First-principles data

| formula | symmetry | functional | result | measured |
|---|---|---|---|---|
| tetragonal BiOBr | - | optB88-vdW | average volume per atom 22 Å³ per atom | volume = 20.64 Å³/atom (diffraction) |
| SrIn2As2 | P6_3/mmc | hybrid DFT (HSE06) | calculated minimum direct band gap 0.19 eV | - |
| zincochromite (ZnCr2O4) | - | DFT-PBE | NAC-corrected ω_max at Γ 645 cm-1 | - |
| RhSi | P21/c | optB88-vdW | ΔH_f -0.7 eV atom⁻¹ | RhSi (P213): formation enthalpy = -122.17 kJ/mol |
| cubic Laves phase GdFe2 | - | revPBE | spin magnetic moment μ_S on the gadolinium atom 7.37 Bohr magnetons; spin magnetic moment μ_S on the iron atom 2.29 Bohr magnetons | - |
| D022 VPt3 | I4/mmm | PET-OMat (a learned potential that was trained on PBE), at its own relaxed structure and not DFT's | average volume per atom 15 Å³ per atom | volume = 14.58 Å³/atom (diffraction) |
| RbTi2(PO4)3 | R-3c | vdW-DF-cx | ΔH_f -2.6 eV atom⁻¹ | - |
| α-Sr3(PO4)2 | - | MS2 | aggregate shear modulus 49.1 GPa; Young's modulus of a randomly oriented polycrystal 126 GPa; Poisson coefficient ν in the isotropic approximation 0.280; C11 158 GPa; C12 64.9 GPa; C13 53.9 GPa | - |
| wolframite InTaO4 | P2/c | revTPSS | average volume per atom 12 Å³ per atom | volume = 11.98 Å³/atom (diffraction) |
| MgO | Fm-3m | rVV10 | ΔH_f -2.9 eV atom⁻¹ | formation enthalpy = -601.7 kJ/mol, or -3.118 eV/atom (NaCl type, 298 K) |
| CsCl-type RuAl | - | DFT-PBE | ΔH_f -0.6 eV atom⁻¹ | formation enthalpy = -120 kJ/mol, or -0.64 eV/atom |
| cubic Cu3N | - | r2SCAN0 | average volume per atom 14 Å³ per atom | volume = 13.87 Å³/atom (diffraction) |
| BaAl4Se7 | Pc | PBE0 | calculated minimum direct band gap 4.18 eV | - |
| scheelite-type SrWO4 | - | revPBE | ε_∞ 3.32 | - |
| Mn3Al2Si3O12 garnet | - | optB86b-vdW | aggregate shear modulus 84.6 GPa; Young's modulus of a randomly oriented polycrystal 217 GPa; Poisson coefficient ν in the isotropic approximation 0.284; C11 286 GPa; C12 108 GPa; C13 108 GPa | shear modulus = 96.3 GPa (Brillouin scattering), Poisson's ratio = 0.274 (garnet, 298 K, Hill average from single-crystal constants, resonance), C11 = 309.5 GPa (spessartite, garnet, single crystal, 298 K, 95 mol% spessartite), C12 = 114 GPa (295 K, Brillouin scattering) |
| Mo2S3 | P2_1/m | AM05 | average volume per atom 16 Å³ per atom | volume = 16.48 Å³/atom (diffraction) |
| Tl3TaS4 | I-43m | rVV10 | cell parameter a 7.751 Å | a = 7.67 Å (diffraction) |
| Li2WO3(TeO3) | P2_1/c | HSE06+D3 | ΔH_f -1.9 eV atom⁻¹ | - |
| B1 NaF | - | PBE+D3 | longitudinal sound speed 5.78 km s⁻¹; S-wave velocity V_S 3.41 km s⁻¹; Debye temp. 484 K | longitudinal speed of sound = 5.666 km/s (isotropic speed), transverse speed of sound = 3.34 km/s (rock salt, polycrystal), Debye temperature = 491.5 K (from elastic constants, ultrasonic elastic constants at low temperature) |
| triclinic CuWO4 | P-1 | r2SCAN+D3 | C33 205 GPa; C44 80.1 GPa; C66 77.6 GPa | - |
| EuZnGeS4 | Fddd | B3LYP | spin magnetic moment μ_S on the europium atom 6.94 Bohr magnetons | - |
| α-KHF2 | - | r2SCAN+D4 | NAC-corrected ω_max at Γ 1704 cm-1 | - |
| hexagonal close-packed Os | - | DFT (r2SCAN) | bulk elastic modulus 433 GPa | bulk modulus = 411 GPa (hcp) |
| β-PdH | - | DFT (r2SCAN) | ΔH_f -0.1 eV atom⁻¹ | - |
| Be3Mn4Si3O12S | P-43n | BEEF-vdW | calculated minimum direct band gap 2.91 eV | - |
| CdCl2 | R-3m | r2SCAN+rVV10 | average volume per atom 25 Å³ per atom | volume = 24.94 Å³/atom (diffraction) |
| L21 Ni2MnSn | - | hybrid DFT (HSE06) | spin magnetic moment μ_S on the nickel atom 0.29 Bohr magnetons; spin magnetic moment μ_S on the manganese atom 4.16 Bohr magnetons | - |
| TiFe | Pm-3m | RPBE | cell parameter a 2.978 Å | a = 2.978 Å (B2 (CsCl type), composition approximately 50 at.% Fe) |
| L12 Cu3Au | Pm-3m | B3LYP | average volume per atom 14 Å³ per atom | volume = 13.08 Å³/atom (diffraction) |
| beta-Ga2O3 | C2/m | DFT (r2SCAN) | ΔH_f -2.1 eV atom⁻¹ | formation enthalpy = -1089 kJ/mol, or -2.258 eV/atom (298 K, Kubaschewski thermochemical tables) |
| chalcopyrite CuAlSe2 | - | rVV10 | average volume per atom 23 Å³ per atom | volume = 21.54 Å³/atom (diffraction) |
| rock-salt LaS | Fm-3m | optB88-vdW | cell parameter a 5.880 Å | a = 5.852 Å (fcc) |